First-principles data

1. H1 N2 P1 (space group #19): diffusion Monte Carlo on cohesion (with LDA's fixed nodes, against r²SCAN) cohesive energy correction ΔE_coh from diffusion quantum Monte Carlo 0.02 eV atom⁻¹
2. In2GeTe (space group I-42d): the RPA on the volume (on r²SCAN's orbitals) volume in the random-phase approximation 32.01 Å3/atom
3. Fe1 Se2 (space group #61): DFT (r2SCAN) formation energy per atom -0.27 eV atom⁻¹ [lab value: Fe1 Se2 (Pnnm): formation enthalpy = -109 kJ/mol, or -0.376 eV per atom (give or take 0.052, at 298 K)]
4. Co3 Fe5 (space group #229), (100) face: DFT (r2SCAN) specific surface energy 2.92 J/m2